DFT results

| crystal | space group | system | theory | remark | result | lab value |
|---|---|---|---|---|---|---|
| monoclinic Ga5InP4As2 | Cm, #8 | - | DFT (PBE) | - | hole effective mass (harmonic mean over directions) 0.179 m_e | - |
| wurtzite BeS | P63mc | - | GW (G₀W₀@PBE) | - | computed smallest direct gap 6.657 eV | - |
| tetragonal Ru2Ge3 | - | (001)-plane biaxial strain: -0.75% | mBJ | - | CBM effective mass 1.89 m_e | - |
| trigonal SrCuVF6 | P-31c, #163 | - | r2SCAN meta-GGA | - | total magnetic moment per atom 0.22 μB per atom | - |
| W2IrNi | Pmmm | on the lattice of W2CoNi | DFT (PBE) | - | nearest-neighbor distance averaged over all atoms 2.623 Å; mean Ir-site bond distance (CN = 12) 2.670 Å | - |
| orthorhombic In2PbP2 | Cmcm, #63 | +1.6% [100] uniaxial strain | DFT (PBEsol) | doubtful: the k-mesh, or the interpolation on it, may be too coarse | electronic DOS in a window of about ±0.2 eV centered on the Fermi energy 0.316 states/eV per atom | - |
| In3GaO6 | R3 | - | HSE06@PBE | - | computed bandgap energy 2.63 eV | - |
| tetragonal strontium aluminum niobate (Sr2AlNbO6) | P4/mmm, #123 | - | PET-OMat-S (machine-learned potential) | without LO-TO splitting | highest Γ-point phonon frequency 753 cm^-1 | - |
| tetragonal hafnium germanate (HfGeO4) | P-4m2, #115 | - | DFT (PBE) | - | C11 239.5 GPa; C12 248.7 GPa; C13 69.95 GPa; C33 178.5 GPa; C44 -98.29 GPa | - |
| hexagonal La2O3 | P-3m1 | +2% uniaxial strain along [0001], other dimensions held | HSE06@PBE | - | computed smallest direct gap 5.918 eV | La2O3 (C-form, Ia-3): optical gap = 5.6 eV (film, onset of strong absorption, UV absorption edge) |
| CuAlCl2Br2 | Cm | - | PBE+D3(BJ) | - | computed bandgap energy 1.54 eV | CuAlCl2Br2 (alloy, P-42c): optical gap = 4.39 eV (diffuse reflectance onset) |
| Ag9In2Bi | P2/m | - | MACE-MPA-0 (machine-learned potential) | doubtful | Voigt–Reuss–Hill shear modulus 15.87 GPa; isotropic Young's modulus in the Voigt–Reuss–Hill (VRH) scheme 44.10 GPa; Poisson's ratio νH in the Hill approximation 0.390; speed of sound (longitudinal, polycrystalline) 2.989 km/s; aggregate shear-wave velocity VS 1.271 km/s; Debye temperature (elastic) 157.9 K | - |
| orthorhombic Ba2CaNb3O9 | Cmmm, #65 | -2% [100] uniaxial strain | DFT (PBE) | - | electronic DOS in a window of about ±0.4 eV centered on the Fermi energy 0.234 states/eV per atom | - |
| tetragonal Mo2CuNiAl8 | P4/mmm, #123 | ε_biax = -3.6% in the (100) plane, all other strains zero | DFT (PBEsol) | - | nearest-neighbor distance averaged over all atoms 2.485 Å; minimum distance from Al to its nearest neighbors 2.476 Å; longest Al–X distance (X = first-shell neighbor) 3.088 Å | - |
| cubic CuIn4GaS8 | F-43m, #216 | - | LDA (VWN) | - | electronic DOS in a window of about ±0.4 eV centered on the Fermi energy 0.086 states/eV per atom | - |
| 2H-WTe2 | P63/mmc | +1.5% uniaxial strain along [1-100] | GLLB-SC | - | computed smallest direct gap 1.152 eV | - |